DFT results

tin dioxide, nanosheet; DFT (PBE); calculated VBM–CBM gap 2.83 eV
InAlLi2Te4 in I-4; DFT (PBEsol); calculated VBM–CBM gap 1.80 eV
In3Sc2YN6 in C2/m, +0.5% biaxial strain in the (010) plane; PW91; calculated VBM–CBM gap 1.85 eV
ordered In0.5Al0.5P in P-4m2; PBE+D3; calculated VBM–CBM gap 1.70 eV [measured: In0.5Al0.5P (alloy, F-43m): smallest direct gap 2.61 eV (film, 6e+17 carriers per cm³, p-type cladding layer in laser structure, photoreflectance)]
ScOH in Fddd, at 9 GPa; HSE06 hybrid DFT; calculated VBM–CBM gap 2.88 eV
AlYN2 in R-3m; HSE06 hybrid DFT; calculated VBM–CBM gap 1.79 eV
ordered Mg0.25Zn0.75O in Pm; HSE06@PBE; calculated VBM–CBM gap 3.11 eV [measured: Mg0.25Zn0.75O (alloy, wurtzite, P63mc): band gap 3.8 eV (film, 300 K, optical absorption)]
Sc2Ca2CAs2 in P-6m2, +2.4% uniaxial strain along [0001]; r2SCAN meta-GGA; calculated VBM–CBM gap 0.00 eV
Au3AgSn4 in R3, +1% biaxial strain in the (0001) plane; DFT (PBE); calculated VBM–CBM gap 0.00 eV
ordered Sn0.75Si0.25 in P3m1, -1.5% uniaxial strain along [0001]; DFT (PBEsol); calculated VBM–CBM gap 0.00 eV
WSnO5 in Pmc21; r2SCAN meta-GGA; calculated VBM–CBM gap 1.79 eV
CdMgGe2P4 in I-4; HSE06@PBE; calculated VBM–CBM gap 2.13 eV
barium hydride in Fm-3m, on the lattice of SrH2; SCAN; calculated VBM–CBM gap 1.11 eV
CuInSn2P4 in I-4, -1.2% uniaxial strain along [001]; SCAN; calculated VBM–CBM gap 0.45 eV
PbSb2O6-type CaSb2O6 in P-31m; revPBE; calculated VBM–CBM gap 3.04 eV [measured: band gap 5.0 eV (powder, optical)]
alpha-lead tin fluoride in P4/nmm; DFT (PBE); calculated VBM–CBM gap 3.30 eV [measured: PbSnF4 (fluorite, Fm-3m): band gap 3.5 eV (quenched to room temperature)]
B6N5Sb in R32; PBE0@PBE; calculated VBM–CBM gap 2.12 eV
Ba2SrF6 in P-3m1, +3.38% shear strain between [0001] and [11-20]; HSE06@PBE; calculated VBM–CBM gap 8.83 eV
Zn3MgSe2Te2 in P3m1, +2.4% biaxial strain in the (0001) plane, other dimensions held; HSE06 hybrid DFT; calculated VBM–CBM gap 1.62 eV
boron nitride in P-6m2, +3% uniaxial strain along [11-20]; GW (G0W0 from PBE); calculated VBM–CBM gap 5.81 eV [measured: unstrained BN (P-6m2): optical gap 6.04 eV (deep-UV cryogenic micro-photoluminescence of the exciton)]
Ti2CN in R-3m, +3% biaxial strain in the (0001) plane, other dimensions held; DFT (PBEsol); calculated VBM–CBM gap 0.00 eV
aluminum telluride in Cc; PBE0@PBE; calculated VBM–CBM gap 2.66 eV [measured: Al2Te3 (phase not stated): band gap 2.5 eV]
Mo2Ti2CN3 in P3m1, -1.5% uniaxial strain along [0001], other dimensions held; rev-vdW-DF2; calculated VBM–CBM gap 0.00 eV
NbWS4 in Cm, +2.4% biaxial strain in the (100) plane, other dimensions held; DFT (PBEsol); calculated VBM–CBM gap 0.00 eV